DFT results

RuO4 (C2/c), at 1 GPa; rev-vdW-DF2; theoretical band gap 2.25 eV
Fe<sub>7</sub>SnAl<sub>4</sub> (P-3m1); GGA-PBEsol; heat of formation -0.16 eV/atom
InBPSb (P3m1), uniaxial strain ∥ [1-100]: -2.4%; r²SCAN; average strain perpendicular to the loading direction 0.460 %
YLuH<sub>2</sub>O<sub>2</sub>S<sub>2</sub> (Pm), +2.4% isotropic strain within the (001) plane; GGA-PBEsol; V/N 15.0 A^3/atom
NiTiO3 (R32), R32 order with 75% unlike pairs; r²SCAN; V/N 10.0 A^3/atom [experimental value: NiTiO3 (R-3): volume 10.08 Å³/atom (diffraction)]
SrSiVSbO<sub>8</sub> (P3); HSE; theoretical band gap 4.53 eV
V2PdSi2 (P4/mbm); GGA-PBEsol; density of states within about 0.2 eV of the Fermi energy 0.836 states/eV per atom
Ti5In (Cmmm); vdW-DF-C09; density of states within about 0.2 eV of the Fermi energy 1.329 states/eV per atom